Computed values

| compound | symmetry | case | observed | functional | remark | result |
|---|---|---|---|---|---|---|
| B3P2As | I-4m2 | neutral vacant boron site (next to 2 As and 2 P), periodic cell with 30 atoms | - | GFN1-xTB (tight binding) | - | computed widest gap near the Fermi level 1.040 eV; computed gap between filled and empty levels 0.000 eV |
| MnBi | P63/mmc | (11-20) surface, 6.2 Å film | - | DFT (LDA) | - | work function 4.39 eV |
| CaBi2 intermetallic | Cmcm | (001) slab, d_slab = 6.8 Å | - | MACE-MPA-0 (machine-learned potential) | - | surface energy 0.50 J/m² |
| HfZrN2Cl2 | R3m | atomically thin sheet, number of layers: 1 | - | r2SCAN+rVV10 | - | ionization potential 6.93 eV |
| delta′-NbN | P63/mmc | (10-10) surface, 5.1 Å film | NbN (phase not stated): work function 3.92 eV | DFT-PBEsol | - | work function 3.60 eV |
| WMo2 intermetallic | I4/mmm | (001) slab, d_slab = 18.8 Å | - | PET-OMAD-S (machine-learned potential) | - | surface energy 3.57 J/m² |
| NiAs-type MgTe | - | (10-10) slab, d_slab = 14.7 Å | - | DFT-PBE | - | electron affinity 4.40 eV |
| In5GaAl2N8 | Pm | - | - | DFT (LDA) | - | volume 13.3 Å³ per atom |
| NbSSe | P63mc | atomically thin sheet, number of layers: 1 | - | PBE+rVV10L | doubtful: it includes the strain energy of another functional's geometry | cleavage energy 0.28 J/m² |
| W2MoSi6 (tungsten molybdenum silicide) | Immm | - | - | DFT-PBE | - | computed band gap 0.00 eV |
| MnFe | P4/mmm | (110) surface, 5.1 Å film | - | DFT-PBEsol | doubtful | work function 4.95 eV |
| GaAlO3 (gallium aluminum oxide) | R-3c | - | GaAlO3 (alloy, R-3c): band gap 6.45 eV (film, XPS energy-loss onset) | HSE06@PBE | - | computed band gap 4.77 eV |
| Na2TaNbO6 | R-3 | neutral Nb vacancy, 40-atom cell, from the pure elements | - | PET-OMat-S (machine-learned potential) | - | formation energy 16.58 eV |
| In2Ga6Te2SbSe5 | P3m1 | middle pair | - | r2SCAN+D4 | doubtful: it includes the strain energy of another functional's geometry | interaction energy of the pair (negative for attraction) 0.504 eV |
| TlGaPAs | R3m | - | - | hybrid DFT (HSE06) | - | computed band gap 0.33 eV |
| GeSb2Te4 | R3m | - | - | vdW-DF-cx | - | computed widest gap near the Fermi level 0.304 eV; computed gap between filled and empty levels 0.304 eV |
| SnPbSi10Ge12 | P1 | neutral vacant silicon site (site 5 of 10), 24 atoms per supercell, pure elements as reference | - | DFT-PBE | - | formation energy 2.06 eV |
| LaLu2YO6 (lanthanum lutetium yttrium oxide) | Pm | - | - | SevenNet-l3i5+D3(BJ) (machine-learned potential) | - | bulk modulus 138 GPa |
| GeSb2STe3 | R3m | - | - | DFT (LDA) | - | lowest optical phonon at the zone centre (negative if imaginary) 41.13 cm⁻¹ |
| Hf2TiN3 | Immm | Ta substituting for Hf, 10% Ta | - | DFT-PBE | - | lattice constant a 3.153 Å; lattice constant b 4.441 Å; lattice constant c 9.438 Å; mean distance from the doped site to its 6 nearest neighbours 2.229 Å; change in volume per atom -0.585 % |
| ZnSiN2 | P3m1 | - | - | optB88-vdW | - | mean electron effective mass 0.25 electron masses |
| Pt4SeS3Te4 | - | atomically thin sheet | - | DFT-PBEsol | - | mean electron effective mass 1.12 electron masses |
| RuNiGe4 (ruthenium nickel germanide) | R-3m | (11-20) slab, d_slab = 6.1 Å | - | DFT-PBE | - | density of states within about 0.2 eV of the Fermi level 0.504 states/eV per atom |
| MgZn4O5 (magnesium zinc oxide) | R3m | - | - | revPBE | - | formation energy -1.64 eV per atom |
| AlSb (aluminum antimonide) | P1 | neutral vacant antimony site (site 5 of 5), Sb-rich limit, 30-atom supercell | - | MACE-MPA-0 (machine-learned potential) | - | formation energy 0.94 eV |
| cubic perovskite RbMgF3 | - | neutral vacant rubidium site, 40 atoms per supercell, pure elements as reference | - | PBE+D3(BJ) | doubtful: it includes the strain energy of another functional's geometry | formation energy 6.75 eV |
| NbNi3 | Pmmn | (100) surface, 8.5 Å film | - | WC | - | density of states within about 0.2 eV of the Fermi level 0.743 states/eV per atom |
| zinc-blende HgSe | F-43m | (110) surface, 8.7 Å film | HgSe (F-43m): ionisation energy 5.8 eV (photoelectric threshold) | SCAN | - | ionization potential 5.50 eV |
| Ca2BrCl3 | Pm | - | - | PET-OMat-S (machine-learned potential) | - | shear modulus (Hill average) 12.02 GPa; Young's modulus (Hill average) 31.84 GPa; highest zone-centre vibration of the computed cell 229.5 cm⁻¹; Poisson's ratio (Hill average) 0.325; longitudinal speed of sound in a polycrystal 4.366 km/s; transverse speed of sound in a polycrystal 2.226 km/s |
| Sr2TiHfO6 | I4/m | - | - | RPBE | doubtful: it includes the strain energy of another functional's geometry | formation energy -3.06 eV per atom |
| Sn3GeSi2N8 | Pm | neutral vacant nitrogen site (site 2 of 8), periodic cell with 28 atoms | - | DFT-PBEsol | - | largest shift of a host atom 0.552 Å |
| InAl3O6 (indium aluminum oxide) | R3 | - | - | PBE+D3(BJ) | - | computed band gap 3.69 eV |